NiAs-type SnCu, +2.4% biaxial strain in the (10-10) plane, other dimensions held by HSE03 (remark: without LO-TO splitting) => top optical phonon 193 cm-1
Al1 Ba2 O6 Ru1 (Fm-3m, no. 225), +3% shear strain between [110] and [001] by SevenNet-l3i5 (machine-learned potential) (remark: not the ground state; without LO-TO splitting) => top optical phonon 681 cm-1
F6 Li1 Sr1 Zn1 (P312, no. 149) by GGA-PBEsol (remark: without LO-TO splitting) => top optical phonon 450 cm-1
C1 N1 (Pnnm, no. 58), +0.5% biaxial strain in the (010) plane by GGA-PBEsol (remark: without LO-TO splitting) => top optical phonon 1313 cm-1; vs experimental value: unstrained C1 N1 (Pbca): highest zone-centre phonon = 2340 cm⁻¹ (20 K, Raman spectroscopy)
Ag1 Ba1 Mg1 (P-6m2, no. 187) by BLYP (remark: without LO-TO splitting) => top optical phonon 188 cm-1
Cd2 Hg2 Mg1 Se5 (I-4m2, no. 119), -3.6% uniaxial strain along [110], other dimensions held by r2SCAN meta-GGA (remark: without LO-TO splitting) => top optical phonon 309 cm-1
As2 In4 P1 Sb1 (I-4, no. 82), +2% biaxial strain in the (001) plane by SG4 (remark: without LO-TO splitting) => top optical phonon 288 cm-1
Ag1 Br3 Fr4 (Cmmm, no. 65) by PET-MAD-S 1.6 (machine-learned potential) (remark: doubtful: it relaxed to a cell whose proportions differ from the given one's by over 8%; without LO-TO splitting) => top optical phonon 68 cm-1
Cs1 In1 O4 Rb1 Tl1 (P2/m, no. 10) by GGA-PBEsol (remark: without LO-TO splitting) => top optical phonon 455 cm-1
In5N2P2As (R3m) by GGA-PBEsol (remark: without LO-TO splitting) => top optical phonon 509 cm-1
CsCaP (P4/nmm), +1% biaxial strain in the (001) plane, other dimensions held by GGA-PBEsol (remark: without LO-TO splitting) => top optical phonon 237 cm-1
YPd (Cmcm), +2.4% uniaxial strain along [010], other dimensions held by HSE03 (remark: without LO-TO splitting) => top optical phonon 153 cm-1
Bi1 Se3 Si1 (P-31m, no. 162) by HSE06+D3 (remark: without LO-TO splitting) => top optical phonon 556 cm-1
chalcopyrite CuAlTe2 by r2SCAN meta-GGA (remark: without LO-TO splitting) => top optical phonon 319 cm-1
Ir1 Mg1 Rh1 Zr1 (F-43m, no. 216), on the lattice of MgTiIrRh by HSE06 hybrid DFT (remark: without LO-TO splitting) => top optical phonon 361 cm-1
AlB2-type NbB2, +3.6% shear strain between [11-20] and [0001] by DFT-LDA (remark: without LO-TO splitting) => top optical phonon 838 cm-1